r²SCAN gives Ba₂Mg₃Sn₂ in Cmcm a magnetic moment of 0.00 Bohr magnetons per atom.

r²SCAN gives Hf₂TaC in P-3m1 a formation enthalpy of -0.38 eV atom⁻¹.

r²SCAN+U+rVV10 predicts that Sn₂VO₆ in P4₂/mnm has a volume per atom of 11.2 Å^3/atom.

r²SCAN gives Mn₇W₂N₉ (110) in C2 a surface energy per unit area of 1.75 J/m2.

r²SCAN predicts that Na₂TcPb in R3m has a calculated band gap of 0.00 eV.

a learned potential, on a structure that the potential relaxed and DFT didn't predicts that FeRhPd₅AlB in P4/n has a volume of the MLFF-optimized structure without DFT optimization of 13.59 Å^3/atom, a formation energy from a machine-learning potential on its own relaxed structure without DFT relaxation of -0.383 eV atom⁻¹ and an energy relative to competing phases from a machine-learning potential, on a geometry optimized with the potential but not with DFT of 72 meV per atom.

Experimentally, WO2 (P21/c) has a volume of 11.09 Å³/atom (diffraction). r²SCAN predicts that WO₂ in P6₃/mmc (no spin) has a volume per atom of 12.0 Å^3/atom.

r²SCAN gives Sr₇Sc₆TiO₁₈ in R-3 a volume per atom of 14.2 Å^3/atom.